First-principles data

crystal & symmetry & system & theory & theoretical band gap [eV] & experiment \\
\hline
PtCu & C2/m & - & PBEsol & 0.00 & - \\
WZ aluminum arsenide & - & (10-10) surface plane, 3.5 Å film & HSE06@PBE & 3.27 & bulk AlAs (F-43m): band gap = 2.2 eV (298 K) \\
PbSb2O6-type strontium metaantimonate & - & - & HSE06@PBE & 4.66 & band gap = 5.0 eV (powder, optical) \\
NaO3Br & P213 & - & PBEsol & 4.44 & optical gap = 4.85 eV (single crystal, fundamental absorption, indirect transitions, optical absorption) \\
wurtzite InAs & P63mc & (10-10) surface, 3.8 Å film & RPBE & 1.39 & InAs (wurtzite, P63mc): band gap = 0.44 eV (nanostructure, 300 K, polarized photocurrent spectroscopy) \\
beta-silicon nitride & - & (0001) surface plane, 4.4 Å film & PBEsol & 1.28 & bulk Si3N4 (amorphous): band gap = 5.0 eV (stoichiometric) \\
Ga2AlAs3 & P3m1 & (11-20) surface plane, 4.1 Å film & HSE06@PBE & 2.40 & - \\
In6As5Sb & Cm & (010) surface plane, 13.1 Å film & RPBE+D3 & 0.59 & - \\
AgCuI2 & P3m1 & (11-20) surface plane, 4.3 Å film & PBE & 2.69 & - \\
HZO (HfZrO4) & I-4m2 & - & vdW-DF-cx & 3.95 & - \\
InGaAlP3 & Imm2 & (010) surface, 5.9 Å film & HSE06@PBE & 1.03 & - \\
InGaS3 & Cm & - & PBE & 0.93 & InGaS3 (P61): band gap = 2.73 eV (imaging spectroscopic ellipsometry) \\
Al3GaAs4 & P3m1 & - & HSE06 & 1.98 & Ga0.25Al0.75As (alloy, F-43m): band gap = 2.0 eV (300 K, indirect, Schottky barrier photoresponse) \\
Sc5MnAl2C2 & I4/mmm & - & r2SCAN & 0.00 & - \\
Bi5SbSe9 & - & freestanding sheet & PBEsol & 0.65 & - \\
CoCuGaAs & Pmn21 & (010) surface plane, 5.8 Å film & PBEsol & 0.00 & - \\